Computed values

[HSE06] AlWSeS3 (space group Amm2): ΔH_f = -0.5 eV/atom
[MACE-MPA-0 (machine-learned potential)] MnCr3Hf2 (space group R-3m): atomic volume = 15 Å3/atom
[r²SCAN] AlTi4N2S (space group P-6m2): atomic volume = 13 Å3/atom
[PBEsol] L12 TiPd3 (space group Pm-3m), -2% biaxial strain in the (001) plane: lowest optical-branch frequency at the BZ center (negative for an imaginary mode) = 133.9 1/cm
[HSE06] TlMgO6I (space group P312): lowest optical-branch frequency at the BZ center (negative for an imaginary mode) = 106.0 1/cm
[GAM] SrPtAs (space group P63/mmc): atomic volume = 25 Å3/atom
[vdW-DF3-opt1] CdNa2GeSeS3 (space group Cm): atomic volume = 21 Å3/atom
[r²SCAN+SOC] GaNb2 (space group P-62m): density of states within about 0.2 eV of the Fermi energy = 0.590 states/eV per atom
[optB88-vdW] Mg2SSe (space group R-3m), +0.5% (0001) biaxial strain: computed E_gap = 2.1 eV
[PBEsol] BiY3O2S4 (space group Cm): polycrystalline shear wave velocity = 2.683 km s⁻¹, θ_D from elastic constants = 332.8 K
[PBEsol] InSn2 (space group Fmmm): mass density = 7.470 g/cm^3, nearest-neighbor distance averaged over all atoms = 3.244 angstrom, unit-cell parameter a = 4.963 angstrom, lattice parameter b = 4.996 angstrom, c-axis length = 12.63 angstrom, average distance from the Sn site to its 13 nearest neighbors = 3.409 angstrom
[PBEsol on HSE06 bands with spin–orbit coupling] α-silver gallate: μ_h (⊥ c, 300 K) = 27.64 cm2/V·s, μ_h along c at 300 K = 25.89 cm2/V·s, μ_p (∥ strained plane, avg., 300 K) = 27.64 cm2/V·s, component of the hole mobility tensor normal to the strained plane at 300 K = 25.89 cm2/V·s
[HSE06] Ni10MoV (space group P-1): density of states within about 0.4 eV of the Fermi energy = 0.581 states/eV per atom, E_mix (ref. VNi5 and MoNi5, both C2/m) = -0.083 meV per atom
[HSE06] hcp Co (space group P63/mmc) (remark: doubtful: it relaxed to a cell whose proportions differ from the given one's by over 8%): lowest optical-branch frequency at the BZ center (negative for an imaginary mode) = 58.58 1/cm
[HSE06+D3(BJ)] WTiS3Te (space group P3m1): C13 = 14.98 GPa, C33 = 85.27 GPa, C44 = 16.25 GPa, max. atomic spin moment m_s = 0.077 Bohr magnetons, Poisson's ratio (Voigt–Reuss–Hill average) = 0.273
[AM05] ZnCd5Te6 (space group R3): computed direct band gap = 0.846 eV
[HSE06] bct elemental silicon (space group I4/mmm), at 4 GPa: computed E_gap = 0.6 eV; vs observed: Si (diamond structure, Fd-3m) at ambient pressure: band gap = 1.12 eV
[MACE-MPA-0 (machine-learned potential)] NbNaK2O4 (space group I-4) (remark: without LO-TO splitting): highest phonon wavenumber at q = 0 (without LO–TO splitting) = 753 1/cm
[r²SCAN] BaPbBO3Br (space group P3): lowest optical-branch frequency at the BZ center (negative for an imaginary mode) = 52.27 1/cm, ⟨ε_∞⟩ = 3.138, static refractive index n(0) averaged over directions = 1.771, extraordinary minus ordinary refractive index = -0.025
[PBEsol] VTa2 (space group I4/mmm), in the Ta2Nb lattice: density of states within about 0.2 eV of the Fermi energy = 1.685 states/eV per atom, ⟨v_F⟩ = 3.698 10⁵ m/s
[r²SCAN+SOC] D022 TaNi3 (space group I4/mmm): atomic volume = 12 Å3/atom; vs observed: volume = 12.26 Å³/atom (diffraction)
[rVV10] Al2AgCuC2O2Cl8 (space group P1), +1.5% strain along the [010] axis, no transverse cell relaxation (remark: without LO-TO splitting): highest phonon wavenumber at q = 0 (without LO–TO splitting) = 2110 1/cm
[AM05] LiSr2AgP2 (space group P-6m2): atomic volume = 22 Å3/atom
[LDA] AgCu3Ge2S4Te2 (space group P1) (remark: doubtful: the gap is so narrow that the bands may be crossed or inverted): computed E_gap = 0.1 eV